Computed values

hcp Cd in P63/mmc, at 3 GPa
functional: WC
density of electronic states g(E) within roughly 0.2 eV on either side of the Fermi level: 0.219 states/eV per atom
mean carrier speed at the Fermi energy: 14.19 10⁵ m/s

HfN in P63/mmc
functional: DFT-r2SCAN
volume per atom: 11.6 Å3/atom
measured: HfN (Fm-3m): volume = 11.53 Å³/atom (diffraction)

LiAg in P4/mmm
functional: r²SCAN+D4
volume per atom: 15.3 Å3/atom
measured: LiAg (Pm-3m): volume = 15.90 Å³/atom (diffraction)

NaAlSi in P4/nmm
functional: DFT-r2SCAN
volume per atom: 20.6 Å3/atom
measured: volume = 21.03 Å³/atom (diffraction)

rock salt barium monosulfide in Fm-3m, biaxially strained by +2% in the (001) plane
functional: DFT-PBEsol
volume per atom: 33.0 Å3/atom
measured: unstrained BaS (Fm-3m): volume = 32.58 Å³/atom (diffraction)

ZnCd3Te4 in P-43m
functional: PET-OMAD-S (machine-learned potential)
compression modulus: 42 GPa

ScInN2 in R3m, -1.6% biaxial strain in the (0001) plane
functional: MACE-MPA-0+D3(BJ) (machine-learned potential)
strain energy Es: 6.014 meV atom⁻¹
direction-averaged in-plane stress σip (positive for tension): -4.067 GPa

PbAs2O6 in P-31m
functional: DFT-PBEsol
remark: without LO-TO splitting
highest optical phonon frequency at Γ: 713 1/cm

A15 Nb3Sb, -2.4% [001] uniaxial strain
functional: PET-MAD-S 1.6 (machine-learned potential)
strain energy Es: 8.689 meV atom⁻¹
σ (uniaxial, tension positive): -6.451 GPa

epsilon-titanium(II) hydride, applied [001]–[110] shear of +3.38%
functional: DFT-PBEsol
bulk resistivity at room temperature: 22.7 μΩ-cm
measured: unstrained TiH2 (Fm-3m): resistivity = 71 μΩ cm (polycrystal, 298 K, AC impedance at 10 Hz)

Ru2CuAl in Pmm2
functional: DFT-r2SCAN
density of electronic states g(E) within roughly 0.2 eV on either side of the Fermi level: 0.880 states/eV per atom
mean carrier speed at the Fermi energy: 2.943 10⁵ m/s
G_VRH: 75.38 GPa
E_Hill: 203.4 GPa
Drude plasma energy ħω_p averaged over directions: 4.899 eV
⟨ρλ⟩ (orientational average): 8.475 10⁻¹⁶ Ω m²

PtS (platinous sulfide) in P4_2/mmc, -3% equibiaxial strain in (001), other strain components zero
functional: DFT-PBE
strain energy Es: 29.06 meV atom⁻¹
direction-averaged in-plane stress σip (positive for tension): -8.549 GPa